cesium hexaiodostannate(IV) (Fm$\bar{3}$m, no. 225), (111) face, film 13.9 angstroms in thickness | r2SCAN meta-GGA (remark: doubtful: it includes the strain energy of another functional's geometry) | surface energy 0.06 J/m²
ordered Sn$_{0.5}$Ge$_{0.5}$Se (R3m, no. 160) | DFT (PBE) | theoretical smallest direct gap 0.323 eV
(010)-oriented WGeSi surface (Cmmm, no. 65), film 12.0 angstroms in thickness | revPBE (remark: doubtful) | density of states within about 0.2 eV of the Fermi level 0.464 states/eV per atom
(001)-oriented IrGe surface (Pnma, no. 62), film 12.5 angstroms in thickness | rev-vdW-DF2 | surface energy 1.68 J/m²
Ti₂ZrTaGe₄Si₄ (#21) | PET-OMAD-S (machine-learned potential) | bulk modulus 133 GPa
rock-salt TiC (Fm-3m), (001) surface, 4.3 Å film | DFT (PBE) | work function 3.84 eV [measured: work function = 3.8 eV ((001) face, experiment quoted from Oshima et al.)]
Zr$_{3}$Ge$_{3}$N$_{8}$ (R3, no. 146), neutral N vacancy (VN) (next to 1 Ge and 2 Zr), 28 atoms per supercell | DFT (PBE) | mean outward shift of the defect site's first shell of neighbours -0.152 Å | largest shift of a host atom 0.295 Å
BZO (I4/mcm, no. 140), neutral Zr vacancy (VZr), 30 atoms per supercell | optB88-vdW | net spin moment of the cell 3.993 μB | largest spin moment on one atom 0.423 μB